DFT results

Ti₃Ta₃Mn₆Ge₅Si (space group P-62m, hexagonal) / r²SCAN / formation energy: -0.48 eV/atom
Be3N2 (space group P63/mmc) / HSE / calculated least direct gap: 6.16 eV; vs experiment: Be3N2 (Ia-3): band gap = 3.8 eV (film, ellipsometry)
zinc monoxide, spin polarization neglected / r²SCAN / formation energy: -1.64 eV/atom; vs experiment: ZnO (wurtzite, P63mc): formation enthalpy = -350.5 kJ/mol (298.15 K)
MnAs₂ (space group Pnnm, orthorhombic) / GGA-PBEsol / bulk modulus: 146 GPa